Within HSE06, Zr6PtAl2 intermetallic in #189 is found to have a calculated band gap of 0.0 eV.
Zn2SbTe in #187 was studied in HSE06, where its calculated band gap equals 0.0 eV.
Within HSE06, ScAg3As2O8 in #12 is found to have a shortest distance from Sc to its first shell of neighbours of 2.092 Å and a longest distance from Sc to its first shell of neighbours of 2.122 Å.
Within HSE06, the strontium silver sulfide SrAg2S2 in #141 (+2% uniaxial strain along [110], other dimensions held) is found to have a lowest optical phonon at the zone centre (negative if imaginary) of 23.27 cm⁻¹.
Within optB88-vdW, the tantalum nitride TaN in #189 is found to have a volume of 11 Å³/atom. In the lab, TaN (P-62m) shows a volume of 11.34 Å³/atom (diffraction).
Ti2HgCl4 in C2/m (at 1.5 GPa) was studied in LDA, where its lowest optical phonon at the zone centre (negative if imaginary) equals 23.62 cm⁻¹.
Within DD-r²SCANH, CsMgInBr2Cl4 in #5 is found to have a calculated band gap of 6.7 eV.
Within DSH, the magnesium copper gallium sulfide Mg2CuGaS4 in #121 is found to have a calculated band gap of 3.8 eV.
the zirconium titanium hafnium nitride Zr2TiHfN4 in #156 was studied in PBEsol+DMFT, where its largest lasting moment of a d shell in the paramagnet equals 0.056 μB, its largest instantaneous moment of a d shell equals 1.394 μB and its mass enhancement of the quasiparticles equals 1.042.
Ir2MnAl intermetallic in #123 was studied in PBEsol, where its net magnetic moment equals 1.0 μB/atom.
CoPt4Ni intermetallic in #123 (+0.75% uniaxial strain along [100]) was studied in HISS, where its density of states within about 0.2 eV of the Fermi level equals 0.315 states/eV per atom, its spin polarisation near the Fermi level equals -13.86 %, its largest spin moment on one atom equals 2.510 μB, its energy relative to the unstrained cell equals 0.810 meV/atom and its uniaxial stress, positive in tension equals 2.376 GPa.
Within PET-MAD-S 1.6 (machine-learned potential), PbSi3Ge4 in #160 (-2.25% biaxial strain in the (0001) plane) is found to have a volume of 23 Å³/atom.
Mg3MnSe2Te2 in #160 was studied in HSE06 (remark: not the ground state), where its largest spin moment on one atom equals 4.650 μB.
Within PBEsol, the yttrium cobalt germanide YCo2Ge2 in #139 (-1.5% biaxial strain in the (001) plane) (remark: without LO-TO splitting) is found to have a highest zone-center phonon frequency of 323 cm-1.
KSrTi2O6 in P4/mmm was studied in PBEsol, where its formation energy equals -2.8 eV/atom.
Within PBEsol, the indium aluminum phosphide InAl2P3 in #44 is found to have a volume of 22 Å³/atom.
zinc-blende GaN in F-43m (+2.4% biaxial strain in the (110) plane, other dimensions held) was studied in PBEsol (remark: without LO-TO splitting), where its highest zone-center phonon frequency equals 506 cm-1. In the lab, unstrained GaN (F-43m) shows a highest zone-centre phonon of 552 cm⁻¹.
Within SCAN, the lithium scandium platinum silicide LiScPtSi in #216 (+2% biaxial strain in the (001) plane) is found to have a calculated smallest direct gap of 1.651 eV.
Within r2SCAN, Zr2SiGeO8 in I-4m2 is found to have a calculated smallest direct gap of 5.450 eV.
hexagonal CdS (+1% uniaxial strain along [0001]) was studied in B3PW91, where its calculated band gap equals 2.5 eV. In experiments on unstrained CdS (P63mc), the band gap is 2.42 eV.
Within HSE06, the indium gallium antimonide InGaSb2 in #156 is found to have a formation energy of -0.2 eV/atom.
the strontium gold arsenide SrAu2As2 in #139 (on the lattice of SrPd2As2) was studied in PBEsol, where its density of states within about 0.2 eV of the Fermi level equals 0.382 states/eV per atom.
Within CHGNet 0.3.0+D3(BJ) (machine-learned potential), sphalerite-type CdTe (-1% biaxial strain in the (111) plane) is found to have an energy relative to the unstrained cell of 0.160 meV/atom and a mean in-plane stress, positive in tension of -0.052 GPa.
Sn3Ge5 in P-4m2 (+1.5% biaxial strain in the (110) plane, other dimensions held) was studied in r2SCAN, where its density of states within about 0.2 eV of the Fermi level equals 0.037 states/eV per atom, its energy relative to the unstrained cell equals 4.922 meV/atom and its mean in-plane stress, positive in tension equals 1.867 GPa.
Within r2SCAN, the gallium aluminum nitride GaAlN2 in #160 (+2% biaxial strain in the (0001) plane, other dimensions held) is found to have an energy relative to the unstrained cell of 13.41 meV/atom and a mean in-plane stress, positive in tension of 9.651 GPa.
Within SevenNet-l3i5 (machine-learned potential), LaPtGe2As in #107 (remark: doubtful: it relaxed to a cell whose proportions differ from the given one's by over 8%) is found to have a formation energy of -0.7 eV/atom.
SrAg2Al intermetallic in #160 was studied in MACE-MPA-0 (machine-learned potential), where its elastic constant C44 equals 10.38 GPa, its Poisson's ratio (Hill average) equals 0.291, its longitudinal speed of sound in a polycrystal equals 3.347 km/s, its transverse speed of sound in a polycrystal equals 1.818 km/s and its elastic Debye temperature equals 203.4 K.
the cesium potassium hydride CsKH2 in #160 was studied in SevenNet-0 (machine-learned potential), where its shear modulus (Hill average) equals 6.70 GPa, its Young's modulus (Hill average) equals 17.16 GPa, its elastic constant C11 equals 21.76 GPa, its elastic constant C12 equals 8.15 GPa, its elastic constant C13 equals 6.07 GPa and its elastic constant C33 equals 34.34 GPa.
LaMoN3 in Pmc21 (+0.8% uniaxial strain along [010]) was studied in PBEsol, where its lowest optical phonon at the zone centre (negative if imaginary) equals -120.3 cm⁻¹.
Mn3Rh intermetallic in #221 (+0.75% biaxial strain in the (001) plane) was studied in MACE-MPA-0 (machine-learned potential), where its lowest optical phonon at the zone centre (negative if imaginary) equals 118.9 cm⁻¹.
the barium titanium arsenide BaTiAs2 in #194 (+1.2% biaxial strain in the (0001) plane) was studied in vdW-DF3-opt2, where its density of states within about 0.2 eV of the Fermi level equals 0.304 states/eV per atom.
Within r2SCAN, SnGeO3 in #146 (remark: doubtful: it includes the strain energy of another functional's geometry) is found to have an energy of mixing from Sn2O3 and Ge2O3 in the R-3 structure of 18.61 meV/atom.